Simulation summary

| Crystal | Symmetry | System | Functional | Remark | Ionisation energy [eV] | observed |
|---|---|---|---|---|---|---|
| InAlN2 | - | (010) film, about 12 Å thick (on the ordered crystal's own axes), with Sc for the outermost In | PBE | - | 3.6 | - |
| NaNO2(0 1 0) slab | #44 | t_film = 8.1 Å | MS2 | - | 6.5 | - |
| WSSe | #8 | sheet, layer count 2 | r2SCAN+D3(BJ) | - | 5.2 | - |
| InAlCTe | R3m | (11-20) surface, 3.9 Å film | PBEsol | - | 5.1 | - |
| BiSbSe2Te | #160 | sheet, layer count 3 | SCAN | - | 5.4 | - |
| ordered GeS0.25Se0.75 | - | neutral Se-site vacancy (site 2 of 3) in a sheet, 32-atom simulation cell | LDA | doubtful: the k-points may have missed a band edge, or a crossing of bands | 4.6 | - |
| In2Ga3As5 | Imm2 | (100) surface, 4.2 Å film | PBE | - | 5.2 | - |
| TiCl3 | - | sheet | RPBE | - | 5.1 | - |
| Mg2HgZn2Te5(11-20) slab | #160 | t_film = 4.5 Å | PBE | - | 5.6 | - |
| In5GaTe4Se2 | - | sheet | PBE+rVV10L | - | 5.5 | - |
| GaNbO4(1 0 0) slab | #12 | t_film = 11.9 Å | LDA | - | 7.9 | - |
| SnPt2S6 | - | sheet | HSE03 | - | 6.6 | - |
| Ge3C(11-20) slab | #187 | t_film = 7.3 Å | r2SCAN | - | 4.6 | - |
| Li2TiF6(0 0 1) slab | #136 | t_film = 9.1 Å | PBE | - | 8.4 | - |
| K2Au2GeSe4 | - | (010) film, thickness t ≈ 10 Å (ordered-cell indices) | PW91 | - | 5.0 | - |
| Sr2TiSnO6(1 0 0) slab | #87 | t_film = 5.7 Å | PBE | - | 5.4 | - |
| Si2CGe(11-20) slab | #156 | t_film = 6.9 Å | PBE | - | 4.4 | - |
| MgO(0 0 1) slab | #223 | t_film = 6.6 Å | PBE | - | 4.2 | MgO (Fm-3m): ionisation energy = 6.7 eV (MIES) |
| WCrO6 | #85 | sheet, layer count 2 | LDA | doubtful | 8.6 | - |
| ordered Sc0.75Al0.25N(11-20) slab | #166 | t_film = 7.8 Å | PW91 | - | 3.2 | - |
| ordered Ga0.4Al0.6As(11-20) slab | #160 | t_film = 6.1 Å | PBEsol | - | 5.2 | - |
| Cu2O | Pn-3m | (111) surface, 9.8 Å film | HSE03 | - | 5.6 | ionisation energy = 5.78 eV ((111) face, 90 K, 6 eV laser photoemission) |
| ordered Sc0.8In0.2N(1 1 0) slab | #139 | t_film = 4.5 Å | WC | - | 3.5 | - |
| ScInN2 | P3m1 | (11-20) surface, 3.6 Å film | PBE | - | 4.5 | - |